Calculated properties

Formula & Space group & System & Method & Result & expt. \\
\hline
trigonal BTe & P$\bar{3}$m1 & - & PBEsol+D3(BJ) & calculated lowest direct band-gap energy E$_{dir}$ 2.560 eV & - \\
trigonal Sn$_2$HfO$_6$ & P$\bar{3}$1m & same cell size and shape as HfPt$_2$O$_6$ & HSE & calculated lowest direct band-gap energy E$_{dir}$ 5.275 eV & - \\
rhombohedral CaPdF$_6$ & R$\bar{3}$ & - & mBJ & calculated electronic band gap 3.87 eV & - \\
orthorhombic CuSbS & Pmn2$_1$ & - & PET-OMat-S (machine-learned potential) & arithmetic mean of the Voigt and Reuss shear moduli 21.34 GPa; Hill-averaged Young's modulus 58.25 GPa; Poisson's ratio (Voigt–Reuss–Hill average) 0.365; polycrystalline longitudinal sound velocity 4.073 km s⁻¹; shear sound speed (polycrystalline) 1.877 km s⁻¹; Debye temperature derived from elastic moduli 232.5 K & - \\
trigonal PbFe$_2$Sr$_3$O$_9$ & P$\bar{3}$m1 & - & mBEEF & near-Fermi-level density of states (DOS, window half-width ≈ 0.4 eV) 0.099 states/eV per atom; spin polarisation of the electronic states near the Fermi level 73.68 %; largest local spin magnetic moment μ$_{spin}$ 3.422 Bohr magnetons & - \\
rhombohedral GaYRb$_2$Br$_6$ & R$\bar{3}$ & - & DD-r2SCANH & calculated electronic band gap 5.42 eV & - \\
trigonal PbBaSO$_6$ & P312 & - & GGA-PBEsol & total (electronic + ionic) dielectric constant 15.9 & - \\
hexagonal close-packed lutetium & - & - & HSE12 & volume 30.9 Å³/atom & volume = 29.69 Å³/atom (diffraction) \\